* Y3Co2Ga (P4/mmm): HSE06 V/N 21.5 Å3/atom
* Be₂Cd₃S₃Te₂ (R3m): PET-OMat-S (machine-learned potential) formation enthalpy -0.49 eV per atom
* InSnSb (P6₃mc): OFR2 formation enthalpy -0.01 eV per atom
* TiSi₄TaC₆ (P3m1), +1.2% biaxial strain in the (10-10) plane: r2SCAN V/N 11.6 Å3/atom
* Cu2AgAu (P2/m): MS-PBEl DOS near EF (about ±0.2 eV) 0.301 states/eV per atom, average Fermi velocity 10.29 10⁵ m/s
* Zr3S5Te (P3m1), at 6 GPa: HSE06+D3(BJ) computed band gap 0.00 eV
* RbBa₂TaO₅ (Immm): r2SCAN V/N 17.8 Å3/atom
* ceria (CeO₂), +2% biaxial strain in the (001) plane: PET-OMat-S+D3(BJ) (machine-learned potential) direction-averaged lattice contribution to the thermal conductivity at room temperature 9.621 W m-1 K-1, lattice thermal conductivity perpendicular to the c axis at room temperature 9.167 W m-1 K-1, c-axis lattice thermal conductivity at room temperature 10.53 W m-1 K-1, isotropic average of the lattice thermal conductivity tensor at room temperature in the absence of isotopic disorder 9.631 W m-1 K-1 [experimental value: unstrained CeO2 (Fm-3m): thermal conductivity = 10.8 W/(m K) (300 K), thermal conductivity = 14.1 W/(m K) (polycrystal, 95% dense, 295 K), thermal conductivity = 12 W/(m K) (ceramic, 300 K)]
* GaAl₄N₂P₃ (I4̄m2), -0.8% biaxial strain in the (001) plane: LDA energy difference ΔE with respect to the unstrained lattice 1.017 meV per atom, average in-plane stress (tensile positive) -1.312 GPa
* Ba2SrZn (P4/mmm): HSE06 (remark: doubtful: it includes the strain energy of another functional's geometry) formation enthalpy -0.08 eV per atom
* HfPdCuIn (F4̄3m): r2SCAN length of lattice vector a 6.454 Å, theoretical density 11.45 g cm⁻³, ⟨dNN⟩ 2.795 Å
* LuTiN₂ (R3̄m): PBEsol formation enthalpy -1.87 eV per atom
* MgPd₃Ag₂ (P3̄m1): GAM (remark: without LO-TO splitting) maximum zone-center phonon frequency (no LO-TO splitting) 238 cm-1
* RbZn4P2As (P4/mmm): MS1 (remark: doubtful: the gap is so narrow that the bands may be inverted) harmonic mean of the directional hole effective masses 0.291 m0
* TlHgFCl₂ (P2₁/m): r2SCAN+rVV10 electron band mass 0.78 m0
* TaTiZnGa (I4̄m2): r2SCAN+SOC V/N 15.5 Å3/atom
* indium niobate (InNbO₄) (C2/m): r2SCAN G_VRH 46.36 GPa, VRH Young's modulus 127.2 GPa, frequency of the highest optical mode at Γ in the computed cell 900.3 cm-1, Poisson's ratio from the Hill-averaged bulk and shear moduli 0.372, isotropic aggregate VP 6.584 km/s, transverse wave speed cT in a polycrystalline solid 2.971 km/s
* Ga₈P₇As (R3m): r2SCAN (remark: without LO-TO splitting) maximum zone-center phonon frequency (no LO-TO splitting) 392 cm-1
* InAsSnS (R3m): PET-OMat-S (machine-learned potential) min. optical phonon freq. at Γ (imag. as negative) 54.29 cm-1
* ScCd₃AlO₆ (R3m), at 8 GPa: HSE06 volume change -5.087 %
* Rb₂Na₂MgZn₃As₄ (Fmm2), at 3 GPa: PBEsol min. optical phonon freq. at Γ (imag. as negative) 74.26 cm-1
* TlMgScI2Br4 (C2): HSE06 computed direct gap Eg,dir 3.939 eV
* Ga6P4AsSb (P3m1): PET-OMAD-S (machine-learned potential) V/N 21.8 Å3/atom
* silver indium sulfide (AgInS₂) (P3m1), on the lattice of AgInSe2: PBEsol (remark: doubtful: a control may not isolate what it is meant to, or may not be quite as described) DOS near EF (about ±0.2 eV) 0.212 states/eV per atom
* SnSTe (P6₃mc), +2% uniaxial strain along [1-100], other dimensions held: HSE06+D3(BJ) computed band gap 0.00 eV
* MoBiAs (C2/m): HSE06 formation enthalpy 0.16 eV per atom
* V₆MoRh (Cmmm): r2SCAN length of lattice vector a 5.995 Å, b-axis lattice constant 8.552 Å, unit cell dimension c 4.204 Å, theoretical density 7.774 g cm⁻³, ⟨dNN⟩ 2.576 Å
* TiNb₂MoN₄ (P3m1): PBEsol (remark: without LO-TO splitting) maximum zone-center phonon frequency (no LO-TO splitting) 614 cm-1
* Mg₅HgO₆ (Amm2): BLYP+D3(BJ) formation enthalpy -2.60 eV per atom
* MgScNO (P4/mmm): PBEsol (remark: without LO-TO splitting) maximum zone-center phonon frequency (no LO-TO splitting) 541 cm-1
* Al₂InP₃ (P6₃22): r2SCAN min. optical phonon freq. at Γ (imag. as negative) -42.32 cm-1
* Pd₃TeSe (R3): PET-OMat-S (machine-learned potential) V/N 20.6 Å3/atom